formula & space group & case & experiment & method & remark & result \\
\hline
BN (boron nitride) & #187 & - & BN (hexagonal, P63/mmc): formation enthalpy = -253.9 kJ/mol (298 K) & r²SCAN+rVV10 & doubtful: it includes the strain energy of another functional's geometry & formation energy -1.5 eV/atom \\
HfTa$_{2}$NbN$_{4}$ & #187 & 20% unlike-species pairs, P$\bar{6}$m2 ordering & - & PBEsol & - & formation energy -1.5 eV/atom \\
MnFePd3Ni3 & P-4m2 & +2% biaxial strain in the (001) plane, other dimensions held & - & PBEsol & - & mean distance to the nearest neighbour 2.576 Å; shortest distance from Pd to its first shell of neighbours 2.565 Å; longest distance from Pd to its first shell of neighbours 2.731 Å \\
PdNi3 & C2/m & - & - & MACE-MPA-0 (machine-learned potential) & - & volume 12 Å³/atom \\
NiO (nickel oxide) & #225 & 10 GPa & NiO (Fm-3m) at ambient pressure: volume = 9.08 Å³/atom (diffraction) & PBE & doubtful & volume 9 Å³/atom \\
Th$_{3}$Ge$_{2}$ & #127 & - & volume = 26.51 Å³/atom (diffraction) & PET-OMat-S (machine-learned potential) & - & volume 27 Å³/atom \\
SrBiO$_{3}$ & #14 & - & - & MS2 & - & calculated band gap 0.5 eV \\
Pt$_{3}$GeSi & #63 & -3% (001) biaxial strain & - & PBEsol & doubtful & density of states within about 0.2 eV of the Fermi level 0.313 states/eV per atom \\